{"compound": "CoNi4Si10", "space_group": "I4/m", "system": "at 5 GPa", "method": "PBEsol", "V/N [Å³ per atom]": 12.5}
{"compound": "Sn2SSe3", "space_group": "P3m1", "method": "PET-MAD-S 1.6+D3(BJ) (machine-learned potential)", "V/N [Å³ per atom]": 25.2}
{"compound": "Ga2Si2O7", "space_group": "C2/c", "method": "PBEsol", "V/N [Å³ per atom]": 11.1}
{"compound": "Ti4CoAlN2", "space_group": "P-6m2", "method": "r²SCAN", "V/N [Å³ per atom]": 12.3}
{"compound": "NbWSe4", "space_group": "P-6m2", "method": "rVV10", "V/N [Å³ per atom]": 22.1}
{"compound": "RbI", "space_group": "P63/mmc", "system": "at 1 GPa, starting from the wurtzite structure", "method": "MACE-MPA-0+D3(BJ) (machine-learned potential)", "V/N [Å³ per atom]": 55.5, "expt.": "RbI (Fm-3m) at ambient pressure: volume = 49.21 Å³/atom (diffraction)"}
{"compound": "wurtzite SiGe", "space_group": "P63mc", "method": "r²SCAN", "V/N [Å³ per atom]": 21.3}
{"compound": "ScCu2AlO4", "space_group": "P-3m1", "method": "PBEsol", "V/N [Å³ per atom]": 11.3}
{"compound": "Cd2Zn2S3Se", "space_group": "P3m1", "system": "biaxial ε_∥ = +1%, (0001) plane", "method": "MACE-MPA-0 (machine-learned potential)", "V/N [Å³ per atom]": 24.4}
{"compound": "Ti2PtNiSi4", "space_group": "Pm", "system": "biaxial ε_∥ = +1.6%, (001) plane", "method": "PBE", "V/N [Å³ per atom]": 15.2}
{"compound": "SnSiO4", "space_group": "C2", "system": "biaxial ε_∥ = +3%, (100) plane", "method": "PBE", "V/N [Å³ per atom]": 19.3}
{"compound": "HfCoSi2", "space_group": "Pmma", "method": "PBE", "V/N [Å³ per atom]": 15.0}